Calculated properties

LaCd₂ZnP₃ [Cmcm, #63], temperature: 300 / DFT (r2SCAN) / lattice thermal conductivity along [001] at room temperature obtained by solving the BTE with r2SCAN force constants: 1.19 W/m-K
anatase-type SnO₂, temperature: 300 / DFT (r2SCAN) / lattice thermal conductivity along [001] at room temperature obtained by solving the BTE with r2SCAN force constants: 17.97 W/m-K [experiment: SnO2 (P42/mnm): thermal conductivity = 98 W/(m K) (along c, 300 K)]
K₂CuVSe₂S₂ [C2/c, #15], temperature: 300 / DFT (r2SCAN) / lattice thermal conductivity along [001] at room temperature obtained by solving the BTE with r2SCAN force constants: 0.51 W/m-K
ZnGa₂GeN₄ [I4̄2m, #121], temperature: 300 / DFT (r2SCAN) / lattice thermal conductivity along [001] at room temperature obtained by solving the BTE with r2SCAN force constants: 91.88 W/m-K